DFT results

[PBEsol0] Mg3NSb (Pm-3m, #221), P = 2 GPa: calculated band gap = 2.15 eV [experiment: Mg3NSb (Pm-3m): smallest direct gap 1.3 eV (film, 295 K, optical absorption onset)]